α-quartz silica / r²SCAN / elastic stiffness c33 107.4 GPa / elastic stiffness c44 59.43 GPa / ν (Hill average) 0.082 / polycrystalline P-wave velocity 6.090 km/s / polycrystalline shear wave velocity 4.109 km/s / Debye characteristic temperature from elastic data 572.9 K [measured: C33 = 105.98 GPa (α-quartz), C44 = 58.65 GPa (α-quartz, single crystal, 298 K, constant electric field), Poisson's ratio = 0.08 (α-quartz, isotropic average), longitudinal speed of sound = 5900 m/s (quartz), transverse speed of sound = 4.09 km/s (295 K, Voigt-Reuss-Hill average of measured elastic constants), Debye temperature = 570 K (quartz, 298 K, from elastic constants, from room-temperature elastic constants)]
orthorhombic Mg$_{4}$SSe$_{3}$ (Pmmm) / HSE06 / volume 19.7 Å^3/atom
SrMgLaIn (P4mm) / HSE06 / volume 33.2 Å^3/atom
tetragonal CNNbV (P4/nmm) / MACE-MPA-0 (machine-learned potential) (remark: doubtful: it relaxed to a cell whose proportions differ from the given one's by over 8%) / bulk elastic modulus 242 GPa
ilmenite-type zinc metagermanate / PBEsol (remark: without LO-TO splitting) / top zone-centre optical mode 676 cm⁻¹
rhombohedral Cu$_{3}$Ir$_{4}$ (R3), at a pressure of 20 GPa / HSE12 (remark: without LO-TO splitting) / top zone-centre optical mode 262 cm⁻¹
rhombohedral GeSbScTe$_{4}$ (R3m) / r2SCAN+rVV10 / formation energy -0.55 eV atom⁻¹
WN (P63mc) / PBEsol / ab-plane electron-phonon resistivity at 300 K 59.60 μΩ·cm / phonon-induced electrical resistivity in the c direction at 300 K 35.35 μΩ·cm / λ 1.377 / electronic mean free path at T = 300 K 1.852 nm
tetragonal Ag$_{2}$AlBaMg (I-4m2) / N12 / volume 24.3 Å^3/atom
AlIn3Te4 (Pm-3m) / PBEsol+D3(BJ) / volume 26.9 Å^3/atom
YScIn2N4 (R-3m) / PBEsol (remark: without LO-TO splitting) / top zone-centre optical mode 578 cm⁻¹
tetragonal Br$_{5}$Cs$_{4}$Tl (I4) / MACE-MPA-0 (machine-learned potential) / formation energy -1.74 eV atom⁻¹
tetragonal CHf$_{2}$N$_{3}$V$_{2}$ (P4/mmm) / LDA (remark: doubtful) / maximum local spin moment 0.266 μB
MgCd3S4 (C2/m) / HSE06 / computed E$_{g}$ (direct) 1.761 eV
CdHgZn2Te3Se (Cm) / PBEsol / volume 29.5 Å^3/atom
rhombohedral AsInNSb (R3m) / r²SCAN / crystallographic density D$_{x}$ 6.021 g/cm^3 / average nearest-neighbor distance 2.349 angstrom / lattice parameter a 3.808 angstrom / lattice constant c 42.89 angstrom / mean first-shell distance at the Sb site 2.443 angstrom
monoclinic K$_{2}$PtSSe (C2/c) / r2SCAN+SOC / formation energy -1.08 eV atom⁻¹
rhombohedral As$_{4}$Ga$_{4}$InP (R3m) / GFN1-xTB (tight binding) / lowest ω$_{opt}$(Γ) (< 0 if imaginary) 21.98 cm⁻¹
orthorhombic Mo$_{3}$Nb$_{2}$Si (Cmmm) / r²SCAN / volume 15.8 Å^3/atom
hexagonal In$_{3}$Ru$_{2}$Ta$_{3}$ (P-62m) / r2SCAN+D3(BJ)+SOC / formation energy -0.13 eV atom⁻¹
rhombohedral O$_{6}$Sc$_{2}$SnZn (R3) / MACE-MPA-0+D3(BJ) (machine-learned potential) / volume 11.8 Å^3/atom
M-YTaO4 (C2/c), at 3 GPa / PBEsol / computed E$_{g}$ (direct) 4.169 eV [measured: YTaO4 (C2/c) at ambient pressure: band gap = 5.0 eV (transmittance)]
rhombohedral Sb$_{2}$Se$_{4}$Si (R-3m) / rev-vdW-DF2 (remark: without LO-TO splitting) / top zone-centre optical mode 248 cm⁻¹
hexagonal InSc$_{5}$ (P-62m) / HSE06 / computed band gap 0.00 eV
BaPdSn (P63/mmc) / vdW-DF-C09 / lowest ω$_{opt}$(Γ) (< 0 if imaginary) 43.63 cm⁻¹
tetragonal Ir$_{2}$NiPt (I-4m2), biaxially strained by -0.75% in the (001) plane / r²SCAN / lowest ω$_{opt}$(Γ) (< 0 if imaginary) 138.2 cm⁻¹
tetragonal CdO$_{2}$Zn (P-4m2) / PBE0-1/3 / computed band gap 2.87 eV
ScMgAu2 (P4/mmm) / PBEsol / lowest ω$_{opt}$(Γ) (< 0 if imaginary) 65.45 cm⁻¹ / ab-plane electron-phonon resistivity at 300 K 14.12 μΩ·cm / phonon-induced electrical resistivity in the c direction at 300 K 11.76 μΩ·cm / λ 0.437 / electronic mean free path at T = 300 K 7.814 nm
trigonal SSn$_{6}$Te$_{5}$ (P-3m1) / MACE-MPA-0 (machine-learned potential) / formation energy -0.32 eV atom⁻¹
Zn2HgAsI3 (Pm) / PET-OMAD-S (machine-learned potential) / volume 33.4 Å^3/atom
monoclinic MoO$_{2}$S$_{2}$Tl$_{2}$ (C2/c), using the K$_{2}$MoO$_{2}$S$_{2}$ cell parameters / PBEsol / lowest ω$_{opt}$(Γ) (< 0 if imaginary) 18.09 cm⁻¹
orthorhombic AuLaSe$_{2}$ (Pnnm), biaxially strained by -3% in the (010) plane / MN15 / computed band gap 3.46 eV